DFT results

PBE gives MoAl2 (space group I4_1/amd) (at 2 GPa) a volume of 15.0 Å³ per atom. PBE+D3(BJ) predicts that In9Al2GaTe3Se9 (space group P31m) (+1% biaxial strain in the (0001) plane) has a volume of 30.3 Å³ per atom. MACE-MPA-0 (machine-learned potential) gives Sn2GeSe3 (space group P-3m1) a volume of 25.9 Å³ per atom. LDA predicts that ordered Sb2Te1.5Se1.5 (space group Cm) has a volume of 28.3 Å³ per atom. SevenNet-l3i5 (machine-learned potential) gives ordered Mg0.4Hg0.6Te (space group Imm2) a volume of 36.1 Å³ per atom. PET-OMAD-S (machine-learned potential) gives Ge-III a volume of 20.2 Å³ per atom. In experiments on it, the volume is 20.45 Å³/atom (diffraction). PBE gives orthorhombic NaOH (-4.5% uniaxial strain along [010]) a volume of 10.8 Å³ per atom. Measurements on unstrained NaOH (P21/m) find a volume of 10.98 Å³/atom (diffraction). PET-OMAD-S (machine-learned potential) gives HfO2 (space group Pca2_1) (-3.6% biaxial strain in the (001) plane) a volume of 10.4 Å³ per atom. Measurements on unstrained HfO2 (P21/c) find a volume of 11.53 Å³/atom (diffraction). PBEsol predicts that YNbCoAu (space group Amm2) (+0.75% uniaxial strain along [001]) has a volume of 18.2 Å³ per atom. MACE-MPA-0 (machine-learned potential) predicts that Fe15Co (space group Pm-3m) (+1% uniaxial strain along [001]) has a volume of 11.9 Å³ per atom. PBEsol predicts that HfZr3 (space group P-6m2) has a volume of 22.3 Å³ per atom. PBE gives InBAsSb (space group R3m) (at 2 GPa) a volume of 21.2 Å³ per atom. r2SCAN predicts that Pd7Ge2Si2 (space group P3m1) has a volume of 16.0 Å³ per atom. PBE+D3(BJ) gives AlTaSe4 (space group P2/m) a volume of 21.9 Å³ per atom. GFN1-xTB (tight binding) gives ordered Si0.5Sn0.5 (space group Fm-3m) a volume of 19.6 Å³ per atom. TPSS gives face-centered cubic Au (at 2 GPa) a volume of 17.2 Å³ per atom. When Au (Fm-3m) at ambient pressure is measured, the volume is 16.88 Å³/atom (293 K, diffraction).